Computed values

FeLa2LiO6 (space group R-3) by PBEsol (remark: not the ground state; without LO-TO splitting) -> highest Γ-point phonon frequency 695 cm-1
O5Sc2SeSr3 (space group P4/mmm) by r²SCAN+D3(BJ)-ATM (remark: without LO-TO splitting) -> highest Γ-point phonon frequency 751 cm-1
B2 CoFe (space group Pm-3m), +2.4% biaxial strain in the (110) plane, other dimensions held by MACE-MPA-0 (machine-learned potential) (remark: without LO-TO splitting) -> highest Γ-point phonon frequency 218 cm-1
Ba2C2Te (space group C2/m) by PBEsol (remark: without LO-TO splitting) -> highest Γ-point phonon frequency 1847 cm-1
discandium carbide (Sc2C) (space group P-3m1) by PBEsol (remark: without LO-TO splitting) -> highest Γ-point phonon frequency 476 cm-1
Ba5Bi2OS (space group P4/mmm) by PBEsol (remark: without LO-TO splitting) -> highest Γ-point phonon frequency 251 cm-1
MoNb2RhRu4 (space group P4/mmm) by PBEsol (remark: without LO-TO splitting) -> highest Γ-point phonon frequency 253 cm-1
GaNiPdTi (space group F-43m) by HSE06 (remark: without LO-TO splitting) -> highest Γ-point phonon frequency 230 cm-1
ordered Hf0.75Zr0.25O2 (space group C2/m) by PBEsol (remark: without LO-TO splitting) -> highest Γ-point phonon frequency 782 cm-1
Ga2InNSb2 (space group Imm2) by r2SCAN (remark: without LO-TO splitting) -> highest Γ-point phonon frequency 587 cm-1
CuOSeY (space group P4/nmm), under an applied pressure of 5 GPa by N12 (remark: without LO-TO splitting) -> highest Γ-point phonon frequency 547 cm-1
MgAg2SnSe3Te (space group Cm) by PBEsol (remark: without LO-TO splitting) -> highest Γ-point phonon frequency 270 cm-1
strontium orthostannate (Sr2SnO4) (space group Cmce), under an applied pressure of 5 GPa by r2SCAN (remark: without LO-TO splitting) -> highest Γ-point phonon frequency 816 cm-1
rutile tin dioxide, ε_biax = +1.5% in the (100) plane by r2SCAN (remark: without LO-TO splitting) -> highest Γ-point phonon frequency 752 cm-1; vs expt.: unstrained SnO2 (rutile (cassiterite), P42/mnm): highest zone-centre phonon 773 cm⁻¹ (Raman)
AlNiPdTi (space group F-43m) by LDA (remark: without LO-TO splitting) -> highest Γ-point phonon frequency 303 cm-1
Ba2NbO6Sb (space group C2/m) by MACE-MPA-0+D3(BJ) (machine-learned potential) (remark: without LO-TO splitting) -> highest Γ-point phonon frequency 710 cm-1